First-principles data

Calculations on sperrylite (platinum diarsenide) with r²SCAN+D4 yield a formation energy of -0.61 eV per atom. When it is measured, the formation enthalpy is -176 kJ/mol (give or take 0.051, at 298 K, from decomposition pressures by torsion effusion). With B3LYP, we obtain for GdH2NO5 (#4) (structure from r2SCAN with the rVV10 vdW correction) a theoretical least direct gap of 5.80 eV. With r²SCAN+D3, we obtain for bixbyite In2O3 (Ia-3) an electronic permittivity of 4.30. Measurements on it find an electronic permittivity of 3.95. Calculations on chalcopyrite CuSe2Tl with MS2 yield a lattice constant a of 5.869 Å and a lattice constant c of 11.798 Å. Experiment gives CuSe2Tl (I-42d) a = 5.844, c = 11.65 Å (chalcopyrite, 298 K, low-temperature form). Calculations on CdI2-type titanium dichloride with MS2 yield a formation energy of -1.71 eV per atom. When it is measured, the formation enthalpy is -123 kcal/mol (298 K). Calculations on BaZnF4 (barium zinc fluoride) (#36) with r²SCAN0 (remark: of the electrons alone, at long wavelengths) yield a refractive index of 1.51 and a birefringence of 0.0272. In experiments on BaZnF4 (Cmc21), the refractive index is 1.5144 (at 589 nm, middle principal value). With PET-OMAD, Reuss's bound at 300 K, on a structure that the potential relaxed and DFT didn't, we obtain for ZnAl2O4 spinel (Fd-3m) a bulk modulus of 190 GPa. Experimentally, it has a bulk modulus of 201.7 GPa. Calculations on B19 PtTi (#51) with optB86b-vdW yield a volume of 15.4 Å³ per atom. Measurements on PtTi (Pm-3m) find a volume of 16.26 Å³/atom (diffraction).